Simulation summary

formula	space group	experiment	theory	result
magnesium telluride	Cmc2$_{1}$	MgTe (P63mc): volume 32.42 Å³/atom (diffraction)	DFT (PBEsol)	volume per atom 33.4 Å³ per atom
B$_{3}$PAsSb	P3m1	-	N12	lowest optical-branch frequency at the BZ center (negative for an imaginary mode) 104.8 cm-1; average high-frequency dielectric constant 10.26; static refractive index n(0) averaged over directions 3.203